Q: What does PET-OMAD-S (machine-learned potential) give for L12 LuAl3 (-1% (001) biaxial strain)?
A: The strain energy is 1.883 meV per atom and the average in-plane stress (tensile positive) is -1.756 GPa.

Q: What does DFT-PBEsol give for orthorhombic Pt3HgO6 (Cmmm, no. 65)?
A: The Hill shear modulus is 69.84 GPa, the aggregate Young's modulus Y (VRH) is 189.2 GPa, the Poisson's ratio ν_H in the Hill approximation is 0.355, the longitudinal acoustic velocity (polycrystalline average) is 5.016 km/s and the aggregate shear-wave velocity V_S is 2.379 km/s.

Q: What does DFT-PBE give for triclinic silica (SiO2) (P1, no. 1) (-3.6% (001) biaxial strain)?
A: The calculated energy band gap is 5.75 eV.
In the lab, unstrained SiO2 (phase not stated) shows a band gap of 9.0 eV (300 K).

Task: estimate the SevenNet-0 (machine-learned potential) result for o-hafnium oxide (Pca2_1, no. 29) (-1% (001) biaxial strain).
Answer: strain energy 3.097 meV per atom and average in-plane stress (tensile positive) -4.467 GPa

Task: estimate the GFN1-xTB (tight binding) result for a nanosheet of WSSe.
Answer: average electron effective mass 0.44 m0

Task: estimate the DFT (r2SCAN) result for tetragonal iron trigallide (FeGa3) (P4_2/mnm, no. 136) (+2.4% (001) biaxial strain) (remark: doubtful).
Answer: reciprocal of the direction-averaged inverse hole effective mass 0.732 m0

Task: estimate the DFT-PBE result for trigonal Ge2Si (P3m1, no. 156).
Answer: calculated energy band gap 0.42 eV

Q: What does WC give for AgAuSb (P4/nmm) (on the lattice of MnAuSb)?
A: The mean density of states in a window of roughly ±0.4 eV centred on E_F is 0.340 states/eV per atom.

Task: estimate the DFT-PBEsol result for Ca2HgSb (Fm-3m) (+2% biaxial strain in the (111) plane).
Answer: mean density of states in a window of roughly ±0.2 eV centred on E_F 0.762 states/eV per atom, avg. Fermi velocity v_F 5.589 10⁵ m/s and average in-plane stress (tensile positive) 1.383 GPa

Task: estimate the GFN1-xTB (tight binding) result for rutile ruthenium dioxide.
Answer: structural energy difference relative to the Pa-3 form -88.48 meV per atom

Q: What does PW91 give for tetragonal InGaSb2 (P4/mmm, no. 123)?
A: The mean density of states in a window of roughly ±0.2 eV centred on E_F is 0.506 states/eV per atom and the avg. Fermi velocity v_F is 9.195 10⁵ m/s.

Task: estimate the PBE+D3 result for rhombohedral Cs2FCl (R-3m, no. 166) (-1.2% (0001) biaxial strain).
Answer: volume per atom 35.6 Å³/atom

Task: estimate the DFT-PBEsol result for tetragonal Ca2FeO2Cl2 (I4/mmm, no. 139).
Answer: density 3.617 g cm⁻³, average distance from each atom to its closest neighbor 2.294 Å, length of lattice vector a 3.880 Å, lattice parameter c 14.57 Å and average nearest-neighbor distance at the 4-coordinate Fe site 1.940 Å

Task: estimate the PBE+D3(BJ) result for orthorhombic MgZn4SSe4 (Imm2, no. 44).
Answer: formation energy per atom -0.81 eV per atom

Task: estimate the DFT (r2SCAN) result for orthorhombic TaNbMo2Al12 (Pmmm, no. 47) (+1.5% (001) biaxial strain).
Answer: mean density of states in a window of roughly ±0.4 eV centred on E_F 0.373 states/eV per atom, strain energy 6.843 meV per atom and average in-plane stress (tensile positive) 4.588 GPa

Q: What does PET-OMat-S (machine-learned potential) give for cubic MnGa4 (Im-3m, no. 229) (+2.4% (001) biaxial strain)?
A: The strain energy is 9.549 meV per atom and the average in-plane stress (tensile positive) is 3.470 GPa.

Task: estimate the CHGNet 0.3.0 (machine-learned potential) result for hexagonal germanium telluride (GeTe) (P6_3/mmc, no. 194).
Answer: volume per atom 27.3 Å³/atom
Experiment gives GeTe (Fm-3m) a volume of 27.27 Å³/atom (diffraction).

Task: estimate the LAK result for hexagonal YPdAl (P-62m, no. 189) (at the lattice parameters of YCuAl).
Answer: calculated energy band gap 0.00 eV

Task: estimate the rSCAN result for rhombohedral CdHgS2 (R3m, no. 160) (remark: doubtful: it includes the strain energy of another functional's geometry).
Answer: formation energy per atom -0.49 eV per atom

Q: What does PET-MAD-S 1.6 (machine-learned potential) give for cubic Cs2SeBrF6 (Fm-3m, no. 225) (remark: without LO-TO splitting)?
A: The highest phonon wavenumber at q = 0 (without LO–TO splitting) is 463 cm⁻¹.

Task: estimate the PBE+D3(BJ) result for 2H-tantalum disulfide (under 3 GPa pressure).
Answer: (V − V_0)/V_0 -5.115 %

Task: estimate the MACE-MPA-0 (machine-learned potential) result for SrSc2PbO6 (P4/mmm).
Answer: volume per atom 14.1 Å³/atom

Q: What does DFT (LDA) give for chalcopyrite silver aluminum selenide (under 1.5 GPa pressure)?
A: The calculated energy band gap is 0.93 eV.
Measurements on AgAlSe2 (chalcopyrite, I-42d) at ambient pressure find a band gap of 2.55 eV.

Task: estimate the DFT-PBE result for antifluorite sodium oxide (+0.8% (110) biaxial strain).
Answer: calculated min. direct gap 1.969 eV